Simulation summary

crystal & space group & case & theory & remark & result & experimental value \\
\hline
K$_2$CaH$_2$Cl$_2$ & P4/mmm, No. 123 & in the K$_2$CaH$_2$Br$_2$ lattice & WC & - & calculated minimum direct energy gap 3.386 eV & - \\
In$_2$Ga$_2$AlN$_5$ & Imm2, No. 44 & under biaxial strain of -1% in the (001) plane & GFN1-xTB (tight binding) & - & atomic volume 14.1 Å3/atom & - \\
ordered PtGe$_{0.25}$Si$_{0.75}$ & Cm, No. 8 & strained +2.25% in shear between [100] and [001] & PET-OMat-S (machine-learned potential) & - & strain-induced change in total energy 2.287 meV/atom; tangential stress 2.020 GPa & - \\
Pb$_5$CdSe$_6$ & C2/m, No. 12 & - & WC & doubtful & effective mass of electrons 0.17 m_e & - \\
Ba$_2$YInSe$_5$ & Cmc2$_1$, No. 36 & +1% (001) biaxial strain, out-of-plane dimension fixed & DFT-r2SCAN & - & effective mass of electrons 0.25 m_e & - \\
Pb3ZrTi2O9 & P4mm & - & DFT-r2SCAN & doubtful: it includes the strain energy of another functional's geometry & formation energy per atom -2.59 eV atom⁻¹ & - \\
NiAu & R-3m & - & DFT-PBEsol & - & density of states within about 0.2 eV of the Fermi energy 1.238 states/eV per atom; mean Fermi velocity ⟨v$_F$⟩ 2.895 10⁵ m/s; spin polarization P close to the Fermi level -61.38 %; largest local magnetic moment (spin contribution) 0.356 Bohr magnetons & - \\
ordered NbAs$_{0.5}$P$_{0.5}$ & Imm2, No. 44 & - & MACE-MPA-0 (machine-learned potential) & - & atomic volume 16.5 Å3/atom & - \\
RuCo$_3$Si$_4$ & R3, No. 146 & under biaxial strain of +1.5% in the (0001) plane & DFT-PBEsol & - & magnetization M 0.05 μB per atom & - \\
KSnF3 & Pm-3m & - & PET-OMat-S (machine-learned potential) & - & atomic volume 21.1 Å3/atom & KSnF3 (P-1): volume = 19.00 Å³/atom (293 K, diffraction) \\
ordered In$_{0.5}$Ga$_{0.5}$As & R$\bar{3}$m, No. 166 & - & r2SCAN+SOC & - & density of states within about 0.2 eV of the Fermi energy 0.516 states/eV per atom; mean Fermi velocity ⟨v$_F$⟩ 7.585 10⁵ m/s & - \\
ordered Zr$_{0.75}$Hf$_{0.25}$O$_2$ & R$\bar{3}$m, No. 166 & at 5 GPa & PET-OMat-S (machine-learned potential) & - & atomic volume 10.9 Å3/atom & - \\
AuAlAsI & R3m, No. 160 & - & PBEsol+D3(BJ) & without LO-TO splitting & highest Γ-point phonon frequency 390 cm⁻¹ & - \\
elemental selenium & P3$_1$21, No. 152 & - & HSE06@PBE & - & calculated minimum direct energy gap 1.103 eV & smallest direct gap = 1.95 eV (at an unstated temperature) \\
HfCr$_2$ & Fd$\bar{3}$m, No. 227 & - & DFT-PBE & - & calculated density 10.52 g/cc; ⟨d$_{NN}$⟩ 2.652 angstrom; lattice parameter along the a axis 7.092 angstrom; Cr-site bond length averaged over the 6 nearest neighbours 2.507 angstrom & a = 7.15 Å (C15 Cu2Mg type, marked 1200°); HfCr2 (C14, P63/mmc): density = 10.2 g/cm³ \\
Pt$_6$Ge$_2$Si & P$\bar{6}$2m, No. 189 & - & DFT-PBEsol & doubtful: it includes the strain energy of another functional's geometry & formation energy per atom -0.49 eV atom⁻¹ & - \\